Simulation summary

| compound | space group | system | lab value | method | remark | result |
|---|---|---|---|---|---|---|
| MgZn<sub>2</sub>S<sub>2</sub>Se | Cm | Ag on the Mg site (Ag<sub>Mg</sub>), on 1 of 6 sublattice sites | - | HSE06 hybrid DFT | doubtful: a hybrid seldom loses a moment, so this one has probably kept a false state from its start | theoretical maximum gap around the Fermi energy 2.920 eV; theoretical energy gap between occupied and unoccupied states 0.000 eV; total magnetization of the cell 0.000 Bohr magnetons; largest on-site spin moment 0.000 Bohr magnetons |
| LaGaOSe2 | Pca21 | - | - | r2SCAN meta-GGA | - | theoretical maximum gap around the Fermi energy 2.069 eV; theoretical energy gap between occupied and unoccupied states 2.069 eV |
| Ca<sub>3</sub>C<sub>3</sub>Cl<sub>2</sub> | Cmcm | - | - | GW (G₀W₀@r2SCAN) | - | theoretical maximum gap around the Fermi energy 2.659 eV; theoretical energy gap between occupied and unoccupied states 2.659 eV |
| CsRbLi<sub>2</sub>Se<sub>2</sub> | P4mm | - | - | HSE06 hybrid DFT | - | theoretical maximum gap around the Fermi energy 3.250 eV; theoretical energy gap between occupied and unoccupied states 3.250 eV |
| Na<sub>3</sub>Ca<sub>2</sub>BiO<sub>6</sub> | Fddd | - | - | HSE06 hybrid DFT | - | theoretical maximum gap around the Fermi energy 3.318 eV; theoretical energy gap between occupied and unoccupied states 3.291 eV |
| MgZn2SSe2 | Cm | - | - | HSE06 hybrid DFT | - | theoretical maximum gap around the Fermi energy 2.918 eV; theoretical energy gap between occupied and unoccupied states 2.918 eV |
| CdZn<sub>7</sub>S<sub>6</sub>Te<sub>2</sub> | Cm | neutral Li in an interstitial position (Li<sub>i</sub>), 32-atom supercell | - | GGA-PBEsol | - | theoretical maximum gap around the Fermi energy 0.726 eV; theoretical energy gap between occupied and unoccupied states 0.000 eV |
| NaVO<sub>2</sub>F<sub>2</sub> | P2<sub>1</sub> | - | - | HSE06 hybrid DFT | - | theoretical maximum gap around the Fermi energy 3.866 eV; theoretical energy gap between occupied and unoccupied states 3.866 eV |
| BaSn5Te6 | C2/m | neutral Te vacancy (site 2 of 2), 36-atom cell | - | GGA-PBEsol | - | theoretical maximum gap around the Fermi energy 0.369 eV; theoretical energy gap between occupied and unoccupied states 0.369 eV |
| ZrVO<sub>4</sub> | C2/m | F on the O site (F<sub>O</sub>) (site 2 of 4), 12.5% F substitution | - | GGA-PBEsol | doubtful | theoretical maximum gap around the Fermi energy 2.435 eV |
| HfSn<sub>2</sub>S<sub>2</sub>Se<sub>4</sub> | P3m1 | P on the S site (P<sub>S</sub>) (next to 3 Hf), on 1 of 8 sublattice sites | - | r2SCAN+D3(BJ) | doubtful: the moment doesn't fit the electron count, so bands are partly filled on this k-mesh | theoretical maximum gap around the Fermi energy 0.538 eV; theoretical energy gap between occupied and unoccupied states 0.000 eV |
| V<sub>2</sub>IrCoSi<sub>2</sub> | Pm | - | - | HSE06 hybrid DFT | - | theoretical maximum gap around the Fermi energy 1.135 eV; theoretical energy gap between occupied and unoccupied states 1.135 eV |
| Lu<sub>2</sub>V<sub>2</sub>SeO<sub>7</sub> | P1 | close dopant pair | - | HSE06 hybrid DFT | - | theoretical maximum gap around the Fermi energy 2.535 eV; theoretical energy gap between occupied and unoccupied states 2.535 eV; total magnetization of the cell 2 Bohr magnetons; largest on-site spin moment 0.781 Bohr magnetons; pair interaction energy (negative = attractive) -2.585 eV |
| Cu<sub>2</sub>CdIn<sub>2</sub>Se<sub>5</sub> | P1 | neutral vacancy on the Cu sublattice (V<sub>Cu</sub>) (site 2 of 2), 30-atom supercell | - | r2SCAN meta-GGA | - | theoretical maximum gap around the Fermi energy 0.268 eV; theoretical energy gap between occupied and unoccupied states 0.000 eV |
| MgAg2SnSe4 | I-4 | Pb substituting for Sn, 1 in 4 | - | B1WC | doubtful | theoretical maximum gap around the Fermi energy 0.903 eV |
| K<sub>6</sub>Pt<sub>3</sub>GeC<sub>17</sub>N<sub>18</sub> | Cm | - | - | AM05 | - | theoretical maximum gap around the Fermi energy 3.126 eV; theoretical energy gap between occupied and unoccupied states 3.126 eV |
| orthorhombic MgGeN<sub>2</sub> | Pna2<sub>1</sub> | Zn on the Mg site (Zn<sub>Mg</sub>), on 1 of 8 sublattice sites | MgGeN2 (Pna21): band gap = 4.28 eV (film, optical transmittance) | PBEsol0 | - | theoretical maximum gap around the Fermi energy 4.851 eV; theoretical energy gap between occupied and unoccupied states 4.851 eV |
| KIBr<sub>6</sub> | P-1 | neutral H in an interstitial position (H<sub>i</sub>), 24-atom supercell | - | HSE06 hybrid DFT | - | theoretical maximum gap around the Fermi energy 1.615 eV; theoretical energy gap between occupied and unoccupied states 1.615 eV; total magnetization of the cell 1 Bohr magnetons; largest on-site spin moment 0.457 Bohr magnetons |
| YScO3 | Imma | Ba substituting for Y, 25% Ba | YScO3 (phase not stated): band gap = 5.8 eV (film, co-sputtered on Ge) | HSE06 hybrid DFT | - | theoretical maximum gap around the Fermi energy 3.961 eV; theoretical energy gap between occupied and unoccupied states 1.263 eV; total magnetization of the cell 1 Bohr magnetons; largest on-site spin moment 0.780 Bohr magnetons |
| AgBGeO4 | I-4 | neutral Ge vacancy, 28-atom cell | - | LDA+SOC | doubtful: the moment doesn't fit the electron count, so bands are partly filled on this k-mesh | theoretical maximum gap around the Fermi energy 1.759 eV; theoretical energy gap between occupied and unoccupied states 0.000 eV |
| Sb2AsS2 | C2/m | Ga substituting for As, 1 in 6 | - | HSEsol | - | theoretical maximum gap around the Fermi energy 0.925 eV; theoretical energy gap between occupied and unoccupied states 0.925 eV |
| ZrSnS<sub>3</sub>Se | P3m1 | Ta on the Zr site (Ta<sub>Zr</sub>) (site 2 of 2), on 1 of 6 sublattice sites | - | mBEEF | doubtful: the moment doesn't fit the electron count, so bands are partly filled on this k-mesh | theoretical maximum gap around the Fermi energy 0.416 eV; theoretical energy gap between occupied and unoccupied states 0.000 eV |
| cubic RbNiF<sub>3</sub> | - | - | - | r2SCANh | - | theoretical maximum gap around the Fermi energy 5.213 eV; theoretical energy gap between occupied and unoccupied states 5.213 eV; largest on-site spin moment 1.774 Bohr magnetons |
| GaAl<sub>7</sub>P<sub>8</sub> | P-42m | - | - | r2SCAN+D4 | - | theoretical maximum gap around the Fermi energy 1.910 eV; theoretical energy gap between occupied and unoccupied states 1.910 eV |